Benchmark for BaAg2 (Imma)

Volume
- measured: 27.99 Å³/atom (293 K, diffraction)
- measured: 28.16 Å³/atom (diffraction)
- calculated, PBEsol: 26.72 Å³/atom
- calculated, LDA: 25.42 Å³/atom
- calculated, r²SCAN: 28.45 Å³/atom